rutile MgF2 (P42/mnm) by r2SCANh → computed smallest direct gap 9.017 eV; vs expt.: band gap 12.4 eV (reflectance)